Simulation summary

Q: What does SevenNet-0+D3(BJ) (machine-learned potential) give for BaSeS in Cc?
A: The bulk modulus is 33 GPa.

Q: What does GGA-PBEsol give for the (11-20) surface of ZrTiVN3 in P3m1 (4.6 Å film)?
A: The work function is 3.33 eV.

Q: What does LDA give for HfSnO4 in Cmmm, No. 65?
A: The volume is 12.0 Å³ per atom.

Q: What does PET-MAD-S 1.6 (machine-learned potential) give for the neutral Vac(Sc) defect in ScNbB2 in Pmn2_1, No. 31 (32-atom cell, from the pure elements)?
A: The formation energy is 4.04 eV.

Q: What does GGA-PBE give for an ultrathin sheet of Si2Ge2H (with Br for the outermost H)?
A: The electron affinity is 4.86 eV.

Task: estimate the MACE-MPA-0 (machine-learned potential) result for the In(Mo) defect in MoSiC2 in P-4m2, No. 115 (1 in 8).
Answer: substitution energy 0.81 eV

Q: What does LDA give for Na4MgTe2Cl2 in I4/mmm, No. 139?
A: The mean electron effective mass is 0.33 electron masses.

Q: What does GGA-PBEsol give for the Bi(Se) defect in Cd2SSe in P3m1, No. 156 (1 in 9)?
A: The lattice constant a is 4.218 Å, the lattice constant c is 6.975 Å, the mean distance from the doped site to its 4 nearest neighbours is 2.801 Å and the change in volume per atom is 1.427 %.

Q: What does GGA-PBEsol give for a (0001) slab of ε-indium sulfide (5.9 Å film)?
A: The electron affinity is 4.60 eV.

Q: What does MS2 give for BiSeBr in Pnma?
A: The formation energy is -0.59 eV per atom.

Q: What does GGA-PBE give for a (010) slab of TiSiO4 (titanium orthosilicate) in Cmmm, No. 65 (9.5 Å film)?
A: The ionization potential is 7.35 eV.

Task: estimate the r2SCAN+rVV10 result for a sheet of SnGeS2Se2 in Pm (1 layer) (remark: doubtful).
Answer: ionization potential 6.38 eV

Task: estimate the GGA-PBEsol result for a (110) slab of thortveitite (scandium disilicate) (10.1 Å film).
Answer: ionization potential 7.24 eV

Task: estimate the WC result for Sc4AlInN6 in Pm (remark: doubtful: it includes the strain energy of another functional's geometry).
Answer: formation energy -1.50 eV per atom

Q: What does r²SCAN give for a (11-20) slab of NaMoO2 in R-3m, No. 166 (4.2 Å film)?
A: The density of states within about 0.2 eV of the Fermi level is 0.536 states/eV per atom.

Task: estimate the GGA-PBEsol result for CoPd in P-6m2, No. 187.
Answer: density of states within about 0.2 eV of the Fermi level 1.026 states/eV per atom, mean Fermi velocity 3.325 10⁵ m/s, spin polarisation near the Fermi level -73.88 % and largest spin moment on one atom 1.922 μB
As measured, CoPd (phase not stated) has an ordered moment of 2 μB (for Co, neutron diffraction).

Q: What does GGA-PBEsol give for B2NAs in Cm, No. 8 (remark: doubtful: it includes the strain energy of another functional's geometry)?
A: The formation energy is -0.11 eV per atom.

Task: estimate the RPBE result for the In(Nb) defect in NbMoS2Se2 in P-6m2, No. 187 (1 in 4) (remark: doubtful: it includes the strain energy of another functional's geometry).
Answer: substitution energy 3.90 eV

Task: estimate the HSE06@PBE result for an ultrathin sheet of BN (boron nitride) in Fmm2, No. 42 (2 layers).
Answer: calculated smallest direct gap 5.756 eV
As measured, BN (hexagonal (h-BN), P63/mmc) has a smallest direct gap of 6.4 eV (film, 300 K, photocurrent spectroscopy).

Q: What does GGA-PBEsol give for the Rb(Cs) defect in CsFe2SiAs in I4mm, No. 107 (1 in 5)?
A: The lattice constant a is 3.656 Å, the lattice constant c is 15.39 Å, the mean distance from the doped site to its 12 nearest neighbours is 3.584 Å and the change in volume per atom is -0.886 %.

Task: estimate the GGA-PBE result for the neutral Vac(Hf) defect (site 2 of 2) in Hf3TiC4 in R-3m, No. 166 (32-atom cell).
Answer: density of states within about 0.4 eV of the Fermi level 0.286 states/eV per atom

Q: What does r²SCAN give for the neutral Vac(N) defect (site 1 of 4) in Ga2NAs in Cm, No. 8 (32-atom cell)?
A: The mean outward shift of the defect site's first shell of neighbours is 0.103 Å and the largest shift of a host atom is 0.786 Å.

Task: estimate the GGA-PBE result for a (100) slab of BaNbMnAs2 in I-4m2, No. 119 (8.0 Å film).
Answer: largest spin moment on one atom 3.653 μB

Q: What does GGA-PBEsol give for the neutral Ge(Si) defect (next to 1 Ge and 3 Si) in SiGe in R3m, No. 160 (under +0.5% of biaxial strain in the (0001) plane ({111} on the underlying cubic axes), 32-atom cell, Si-rich)?
A: The formation energy is -0.03 eV.